Formula & Space group & System & Functional & Remark & Result & experiment \\
\hline
molybdenum(III) sulfide & P2$_{1}$/m & - & PET-OMat-S (machine-learned potential) & - & atomic volume 17 Å³/atom & volume = 16.48 Å³/atom (diffraction) \\
Mn$_{3}$CeB$_{2}$ & P6/mmm & - & DFT (LDA) & doubtful: it includes the strain energy of another functional's geometry & heat of formation -0.3 eV per atom & - \\
CuCo$_{8}$ & I4/mmm & - & DFT-r2SCAN & doubtful: it includes the strain energy of another functional's geometry & heat of formation 0.0 eV per atom & - \\
La2TbAg & Imm2 & - & DFT-PBEsol & not the ground state & density 7.892 g/cc; average nearest-neighbor distance ⟨d$_{NN}$⟩ 3.146 Å; a-axis length 3.678 Å; lattice parameter b 5.572 Å; cell parameter along the c axis 11.18 Å; closest interatomic contact involving silver 3.024 Å & - \\
Pd$_{2}$USi$_{2}$ & I4/mmm & under biaxial strain of +1.2% in the (001) plane & LDA+SOC & - & density of electronic states g(E) within roughly 0.4 eV on either side of the Fermi level 1.421 states/eV per atom; highest spin moment of any atom 1.433 μB; largest magnitude of the atomic orbital moment μ$_{L}$ 2.426 μB & unstrained Pd2USi2 (I4/mmm): ordered moment = 1.96 μB (powder, for U, 4.2 K, neutron diffraction) \\
Ge3SSeTe & Cm & - & DFT-HSE06 & - & calculated electronic band gap 0.7 eV & - \\
In$_{3}$ScS$_{6}$ & R32 & R32-type order, 38% pairs of dissimilar atoms & DFT-PBEsol & - & heat of formation -0.9 eV per atom & - \\
CdSbTe$_{2}$Cl & C2/m & - & DFT-r2SCAN & - & polycrystalline shear wave velocity 1.516 km s⁻¹; Debye temperature (elastic) 158.4 K & - \\
Al$_{2}$SrAs$_{2}$ & R$\bar{3}$m & - & DFT-r2SCAN & - & heat of formation -0.8 eV per atom & - \\
SnFe$_{2}$Ti & P4/mmm & lattice parameters set to TiFe$_{2}$Al values & DFT-HSE06 & - & net spin moment 0.0 μ_B/atom & - \\
Al$_{2}$CoIr$_{2}$VTi$_{2}$ & P$\bar{4}$m2 & P$\bar{4}$m2-type order, 33% pairs of dissimilar atoms & PET-OMat-S (machine-learned potential) & - & atomic volume 14 Å³/atom & - \\
GaPt$_{3}$Y$_{4}$ & Pmm2 & under biaxial strain of +2% in the (001) plane & DFT-HSE06 & - & atomic volume 23 Å³/atom & - \\
Al$_{4}$In$_{2}$LuY & P4/mmm & - & OFR2 & - & heat of formation -0.4 eV per atom & - \\
FeCoPd4Cu10 & C2/m & on the lattice of FeCoPd4Ni10 & DFT-r2SCAN & - & density of electronic states g(E) within roughly 0.4 eV on either side of the Fermi level 0.511 states/eV per atom; spin polarisation near the Fermi level -37.53 %; highest spin moment of any atom 3.045 μB & - \\
Mg3MnO4 & Pmmm & - & rigid-ion Morse (force field) & - & Voigt–Reuss–Hill shear modulus 93.65 GPa; Hill Young's modulus E$_{H}$ 234.2 GPa; Poisson's ratio (Hill) 0.251; polycrystalline longitudinal elastic wave velocity v$_{l}$ 8.353 km s⁻¹; polycrystalline shear wave velocity 4.819 km s⁻¹; Debye temperature (elastic) 742.5 K & - \\
Ti$_{3}$SiB & Cmcm & at 2 GPa & BEEF-vdW & - & density of electronic states g(E) within roughly 0.2 eV on either side of the Fermi level 0.728 states/eV per atom & - \\